Computed values

Pd₂AgTe [Fm3̄m, No. 225] by r2SCAN+rVV10 => volume 17.4 Å³ per atom
Rb2Ba(O2)2 [Fddd] by r2SCAN => magnetic moment 0.00 μB per atom
EuTiO3 [Imma] by r2SCAN => formation energy -3.47 eV per atom
SnMoF₆ [R3̄, No. 148] by r2SCAN+U => volume 16.4 Å³ per atom
ZrCl₃ (zirconium trichloride) [P1̄, No. 2] by r2SCAN+rVV10 => magnetic moment 0.00 μB per atom
BiMgO₂Cl [I4mm, No. 107] by a learned potential, on a structure that the potential relaxed and DFT didn't => volume by a learned potential, on a structure that it relaxed and DFT didn't 16.66 Å³ per atom, formation energy by a learned potential, on a structure that it relaxed and DFT didn't -1.884 eV per atom, energy above rivals by a learned potential, on a structure that it relaxed and DFT didn't 146 meV per atom
GdCu6O8I [Fm-3m] by r2SCAN => largest atomic moment 6.84 μB, magnetisation 0.18 T, size of the spin polarisation at Fermi level 94 %, lead of parallel spins over the best other order -20 meV per magnetic atom
demicheleite-(Cl) (bismuth sulfochloride) [Pnma, No. 62] by r2SCAN+rVV10 => volume 25.7 Å³ per atom; vs experiment: volume = 25.79 Å³/atom (diffraction)
LiMg5Ni2O8 [P4/mmm] by r2SCAN => formation energy -2.35 eV per atom
RuSe₂ (ruthenium diselenide) [I4̄2d, No. 122] by r2SCAN => magnetic moment 0.00 μB per atom
BaGeOsO6 [P312] by r2SCAN => formation energy -1.87 eV per atom
delafossite AgScO₂ [R3̄m, No. 166] by r2SCAN => formation energy -2.51 eV per atom